Calculated properties

formula  space group  case  experiment  theory  volume [Å³/atom]
RhCrHf2  P4/mmm  -  -  PBEsol  16
L12 GaFe3  -  -1% biaxial strain in the (001) plane  unstrained GaFe3 (Pm-3m): volume 12.67 Å³/atom (diffraction)  HSE03  13